crystal & space group & system & method & remark & result & observed \\
\hline
SiGeN2O & P2_1 & As-on-O substitution, As doping level: 25% & SCAN & - & cell spin magnetic moment 1 μB; max. atomic spin moment ms 0.392 μB & - \\
WTaS4 & P-6m2 & As-on-S substitution (next to 3 Ta), 1/16 substitution & PBEsol & doubtful: it includes the strain energy of another functional's geometry & ΔE_sub 2.43 eV & - \\
NiTeSe & P3m1 & neutral Se monovacancy, cell size N_atoms = 27 & optB88-vdW & - & mean density of states in a window of roughly ±0.4 eV centred on EF 0.515 states/eV per atom & - \\
Ca2Ti2MnO8 & C2/m & - & PBEsol & - & max. atomic spin moment ms 2.390 μB & - \\
(001)-oriented pyrite copper disulfide surface & - & thickness t = 11.4 Å & PBE+D3 & - & calculated energy gap 0.00 eV & bulk CuS2 (pyrite, Pa-3): band gap 0 eV (a metal, no gap) \\
MoWS2Se2 & R3m & - & GFN1-xTB (tight binding) & doubtful: it relaxed to a cell whose proportions differ from the given one's by over 8% & calculated max. energy gap near EF 0.978 eV; calculated occupied-unoccupied gap 0.978 eV & MoWS2Se2 (alloy, P63/mmc): optical gap 1.74 eV (nanostructure, UV-Vis absorbance) \\
(110)-oriented InYN2 surface & P4/mmm & thickness t = 9.5 Å & PW91 & - & work function φ 3.67 eV & - \\
Au2BrI & Amm2 & - & vdW-DF-C09 & - & mean density of states in a window of roughly ±0.4 eV centred on EF 0.182 states/eV per atom & - \\